HSE12s predicts that a (100) slab of Sr2HfTe4 in #55 (8.2 Å film) has a computed direct band gap of 1.644 eV.
DFT (PBEsol) predicts that a (010) slab of Cd4HgS4Se in #8 (6.2 Å film) has a computed direct band gap of 1.491 eV.
r2SCAN meta-GGA gives a two-dimensional (2D) nanosheet of WSTe in #51 (3 layers) a computed direct band gap of 1.290 eV.
GW (G₀W₀@r2SCAN) gives a two-dimensional (2D) nanosheet of GaAlSe3 in #36 (3 layers) a computed direct band gap of 3.252 eV.
r2SCAN meta-GGA predicts that a (101) slab of beta-silver cadmium iodide in #121 (5.7 Å film) has a computed direct band gap of 3.017 eV.
As measured, bulk SiBiTe3 (R-3) has a band gap of 0.25 eV (infrared absorption edge). HSE06+D3 gives a two-dimensional (2D) nanosheet of SiBiTe3 in #162 (2 layers) a computed direct band gap of 1.832 eV and a m_h* (harmonic average over directions) of 0.631 m₀.
r2SCAN+rVV10 gives a (001) slab of orthorhombic cesium permanganate (7.9 Å film) a computed direct band gap of 2.466 eV.
HSE06 hybrid DFT gives a (11-20) slab of LiSrP in #194 (6.5 Å film) a computed direct band gap of 1.124 eV.
HISS+SOC predicts that SrPtO3 in Cmcm has a computed direct band gap of 3.800 eV.
SCAN+rVV10 predicts that a (11-20) slab of InB2P2As in #156 (3.5 Å film) has a computed direct band gap of 1.638 eV.
HISS gives a (010) slab of SrLaAgSTe2 in #63 (7.2 Å film) a computed direct band gap of 2.192 eV.
r2SCAN+D3(BJ) gives a sheet of Li2HOCl in P4mm (1 layer) a computed direct band gap of 4.428 eV.